Within PBE+D3(BJ), a neutral Cd vacancy (site 1 of 4) in MgCd4STe4 [Cm] (30-atom cell, from the pure elements) (remark: doubtful: it includes the strain energy of another functional's geometry) is found to have an E_form of 2.98 eV.
Within DFT-PBEsol, a (010) slab of CNTi2 [Cmmm] (10.6 Å film) is found to have a mean density of states in a window of roughly ±0.2 eV centred on E_F of 0.328 states/eV per atom.
A neutral Ca vacancy in CaIn2 [P63/mmc] (36-atom cell, In-rich) was studied in PET-MAD-S 1.6 (machine-learned potential), where its E_form equals 0.17 eV.
Within PET-MAD-S 1.6 (machine-learned potential), chalcopyrite AgGaSe2 is found to have a V/N of 24.9 Å^3/atom. In the lab, it shows a volume of 24.26 Å³/atom (diffraction).
The (110) surface of MnFe3B2 [Fmm2] (3.5 Å film) was studied in DFT (LDA), where its vacuum work function equals 4.67 eV.
Within DFT (LDA), a (100) slab of AlGa2Sb3 [Imm2] (6.6 Å film) (remark: doubtful: it includes the strain energy of another functional's geometry) is found to have a surface energy γ of 0.70 J/m2.
Within PW91, a Sb-on-Pt substitution in PtSeTe [P3m1] (25% Sb) is found to have a mean density of states in a window of roughly ±0.4 eV centred on E_F of 0.397 states/eV per atom.
Within PBE+D3(BJ), a neutral C vacancy (site 1 of 3) in SnSi4C5 [I-4m2] (50-atom cell, from the pure elements) (remark: doubtful: it includes the strain energy of another functional's geometry) is found to have an E_form of 4.56 eV.
Within DFT (LDA), a (0001)-oriented slab of O2Si (about 13 Å thick, with S for the outermost O) is found to have a calculated energy band gap of 2.84 eV.
Pb2ZrTiO6 [I4mm] was studied in DFT-PBEsol, where its formation energy equals -2.45 eV atom⁻¹.
A neutral Au antisite on the S site (3-fold site) in Au6Cs4S5 [P31m] (30-atom cell, from the pure elements) was studied in DFT-PBE, where its E_form equals 2.76 eV.
The (001) surface of Cu2Sb [P4/nmm] (6.2 Å film) was studied in PBE+D3(BJ) (remark: doubtful), where its mean density of states in a window of roughly ±0.2 eV centred on E_F equals 0.371 states/eV per atom.